{"compound": "GaPdZr", "space_group": "P6₃/mmc, No. 194", "method": "GGA-PBEsol", "stiffness matrix element C33 [GPa]": 172.2, "stiffness matrix element C44 [GPa]": 39.47, "Poisson's ratio from the Hill-averaged bulk and shear moduli": 0.331, "aggregate compressional wave velocity VP [km s⁻¹]": 4.956, "S-wave velocity of the polycrystalline material [km s⁻¹]": 2.491, "θD from the mean sound velocity [K]": 326.3}
{"compound": "BaSrMg2Co2Ga4", "space_group": "P4/mmm", "system": "1 + 1 superlattice", "method": "r²SCAN", "stiffness matrix element C33 [GPa]": 150.0, "stiffness matrix element C44 [GPa]": 22.73, "Poisson's ratio from the Hill-averaged bulk and shear moduli": 0.241, "aggregate compressional wave velocity VP [km s⁻¹]": 4.701, "S-wave velocity of the polycrystalline material [km s⁻¹]": 2.745, "θD from the mean sound velocity [K]": 328.3}
{"compound": "2H-Au", "method": "GGA-PBEsol", "stiffness matrix element C33 [GPa]": 230.3, "stiffness matrix element C44 [GPa]": 23.90, "Poisson's ratio from the Hill-averaged bulk and shear moduli": 0.418, "aggregate compressional wave velocity VP [km s⁻¹]": 3.330, "S-wave velocity of the polycrystalline material [km s⁻¹]": 1.247, "θD from the mean sound velocity [K]": 163.8, "experiment": "Au (Fm-3m): Poisson's ratio 0.423 (polycrystal, static optical interferometry), longitudinal speed of sound 3280 m/s, Debye temperature 165 K (compiled low-temperature limit); Au (phase not stated): transverse speed of sound 1.2 km/s (293 K, isotropic solid)"}
{"compound": "BaCsSb", "space_group": "P6₃/mmc, No. 194", "method": "GGA-PBEsol", "stiffness matrix element C33 [GPa]": 39.28, "stiffness matrix element C44 [GPa]": 18.22, "highest zone-center phonon frequency of the computed cell [1/cm]": 97.19, "Poisson's ratio from the Hill-averaged bulk and shear moduli": 0.217, "aggregate compressional wave velocity VP [km s⁻¹]": 2.889, "S-wave velocity of the polycrystalline material [km s⁻¹]": 1.737}
{"compound": "Pt2Al", "space_group": "I4/mmm", "method": "GGA-PBEsol", "stiffness matrix element C33 [GPa]": 279.9, "stiffness matrix element C44 [GPa]": 78.89, "Poisson's ratio from the Hill-averaged bulk and shear moduli": 0.360, "aggregate compressional wave velocity VP [km s⁻¹]": 4.480, "S-wave velocity of the polycrystalline material [km s⁻¹]": 2.096, "θD from the mean sound velocity [K]": 288.7}
{"compound": "AlB2-type YB₂", "method": "HSE12s", "stiffness matrix element C33 [GPa]": 376.9, "stiffness matrix element C44 [GPa]": 177.1, "Poisson's ratio from the Hill-averaged bulk and shear moduli": 0.131, "aggregate compressional wave velocity VP [km s⁻¹]": 8.856, "S-wave velocity of the polycrystalline material [km s⁻¹]": 5.771, "θD from the mean sound velocity [K]": 822.6}
{"compound": "GaIr₃Y₂", "space_group": "R3̄m, No. 166", "method": "GGA-PBEsol", "stiffness matrix element C33 [GPa]": 288.5, "stiffness matrix element C44 [GPa]": 45.34, "Poisson's ratio from the Hill-averaged bulk and shear moduli": 0.328, "aggregate compressional wave velocity VP [km s⁻¹]": 4.570, "S-wave velocity of the polycrystalline material [km s⁻¹]": 2.310, "θD from the mean sound velocity [K]": 297.0}
{"compound": "sudovikovite (PtSe₂)", "method": "optB88-vdW", "stiffness matrix element C33 [GPa]": 24.94, "stiffness matrix element C44 [GPa]": 19.13, "Poisson's ratio from the Hill-averaged bulk and shear moduli": 0.249, "experiment": "PtSe2 (layered, P-3m1): C33 31.8 GPa (film, low-frequency Raman and coherent phonon spectroscopy)"}